DFT (LDA) gives BGaP₂ (R3m) a mean electron effective mass of 0.31 m_e.
DFT (r2SCAN) gives α-cristobalite-like CO₂ (001) (t_film = 9.9 Å) an ionization energy of 9.4 eV.
optB88-vdW predicts that Cd3Zn2Te5 (Imm2) has a formation energy of -0.3 eV/atom.
DFT (r2SCAN) gives PbSb2O6-type CaSb2O6 (P-31m) a volume of 13 Å³/atom. When it is measured, the volume is 13.27 Å³/atom (294 K, diffraction).
DFT-PBE gives a film, in (110) orientation, of Au₂La (slab thickness of about 8 Å) a work function of 3.4 eV.
PET-MAD-S 1.6 (machine-learned potential) predicts that C substituting for N in rock-salt TiN (Fm-3m) (1 in 16) has a substitution energy of 1.6 eV.
DFT-PBEsol gives a neutral Sc-site vacancy (V_Sc) (site 1 of 2) in cubic O₃Sc₂ (Ia3̄) (cell size N_atoms = 40) a mean outward shift of the defect site's first shell of neighbours of 0.172 Å and a largest shift of a host atom of 0.223 Å.
MACE-MPA-0 (machine-learned potential) predicts that Cu₂Pt (010) (P2₁/m) (t_film = 5.4 Å) has a surface energy of 1.7 J/m2.
rev-vdW-DF2 gives a neutral Bi-on-Sb antisite (Bi_Sb) in Bi₂GeSb₂Te₇ (P3̄m1) (cell size N_atoms = 36) a mean outward shift of the defect site's first shell of neighbours of 0.046 Å and a largest shift of a host atom of 0.068 Å.
DFT-PBE predicts that a neutral Sn-on-Zn antisite (Sn_Zn) in CSnTeZn (R3m) (relative to the pure elements, supercell of 28 atoms) (remark: doubtful: it includes the strain energy of another functional's geometry) has a formation energy of 2.5 eV.
PET-OMAD-S (machine-learned potential) predicts that Al₃GaN₂P₂ (P3m1) has a formation energy of -0.6 eV/atom.
DFT-PBEsol predicts that A15 AlNb₃ (Pm3̄n) has a density of states within about 0.4 eV of the Fermi level of 1.262 states/eV per atom.
DFT-PBE gives AlNi (001) (P2₁3) (t_film = 4.6 Å) a density of states within about 0.2 eV of the Fermi level of 0.578 states/eV per atom.
rVV10 gives a sheet of MoPtS3Se (Pm) (1 layer) a mean distance to the nearest neighbour of 2.423 Å, a height between the outermost atoms of 3.845 Å, a lattice constant a of 3.463 Å and a lattice constant b of 5.806 Å.
PET-OMat-S (machine-learned potential) predicts that N₈Si₃Zr₃ (R3̄m) has a bulk modulus of 210 GPa.
DFT-PBEsol gives a neutral Co-on-Sb antisite (Co_Sb) in CoSbTi (R3m) ((111) biaxial strain ε = -2% (indexed on the ordered crystal's axes), 24 atoms per cell) (remark: doubtful: the moment doesn't fit the electron count, so bands are partly filled on this k-mesh) a net spin moment of the cell of 1.482 μB and a largest spin moment on one atom of 1.340 μB.
RPBE predicts that a neutral Al vacancy (next to 3 P and 1 Sb) in Al2PSb (R3m) (28-atom cell, from the pure elements) (remark: doubtful: it includes the strain energy of another functional's geometry) has a formation energy of 2.8 eV.
hybrid DFT (HSE06) predicts that the (100) surface of SnO2 (P42/nmc) (10.8 Å film) has a calculated smallest direct gap of 1.786 eV. As measured, bulk SnO2 (P42/mnm) has a band gap of 3.6 eV (bulk).
DFT-PBEsol predicts that a C substitutional on N (C_N) in a sheet of BN (6.25% C substitution) has a net spin moment of the cell of 1 μB and a largest spin moment on one atom of 0.450 μB.
DFT (r2SCAN) predicts that a neutral Pt-site vacancy (V_Pt) in BaPtSb (P6̄m2) (cell size N_atoms = 24) (remark: doubtful) has a density of states within about 0.4 eV of the Fermi level of 0.514 states/eV per atom.
optB86b-vdW gives Li (Cmcm) a density of states within about 0.4 eV of the Fermi level of 0.470 states/eV per atom.
HSEsol predicts that a neutral Te-on-Mg antisite in PbMgSeTe (R3m) (28-atom cell) has a calculated widest gap near the Fermi level of 0.989 eV and a calculated gap between filled and empty levels of 0.989 eV.
PBE+D3 predicts that SeTeZn₂ (112̄0) (R3m) (t_film = 6.2 Å) has a calculated band gap of 2.0 eV. In the lab, bulk ZnSe0.5Te0.5 (alloy, F-43m) shows a band gap of 2.12 eV.
HSE06@PBE predicts that a film, in (010) orientation, of CdHgTe₃Zn (thickness ≈ 9 Å, indexed as {100} in the underlying tetragonal cell, S substituted for the outermost Te) has a calculated band gap of 1.2 eV.
HSE06@PBE gives C₃Cd₂MgN₆ (010) (C2/m) (t_film = 10.3 Å) a calculated smallest direct gap of 3.608 eV.
rev-vdW-DF2 gives Cr₂MoO₁₂Re (Pm) a density of 5.026 g/cm³, a mean distance to the nearest neighbour of 1.735 Å, a lattice constant a of 3.816 Å, a lattice constant b of 3.631 Å, a lattice constant c of 13.79 Å and a β of the conventional cell of 91.05 °.
DFT (r2SCAN) gives Zr3WRu2Si3 (Amm2) a density of states within about 0.2 eV of the Fermi level of 0.357 states/eV per atom.
optB88-vdW predicts that NbS₂ (P6₃/mmc) (remark: doubtful) has a density of states within about 0.4 eV of the Fermi level of 0.686 states/eV per atom.
DFT-PBEsol predicts that CHfN₂Nb₂ (101̄0) (P3̄m1) (t_film = 5.5 Å) has a density of states within about 0.2 eV of the Fermi level of 0.481 states/eV per atom.
PBE+D3(BJ) predicts that a free-standing 2D crystal of 3R-S₂Ta (N = 5 layers) has a cleavage energy of 0.6 J/m2.
SevenNet-0 (machine-learned potential) gives a Se substitutional on C (Se_C) in CNTaTi (R3m) (1/7 substitution) a substitution energy of 2.0 eV.
DFT-PBEsol predicts that a neutral Ga-on-P antisite (Ga_P) (site 2 of 4) in Al₃GaP₄ (P1) (relative to the pure elements, supercell of 32 atoms) (remark: doubtful: it relaxed to a cell whose proportions differ from the given one's by over 8%) has a formation energy of 3.5 eV.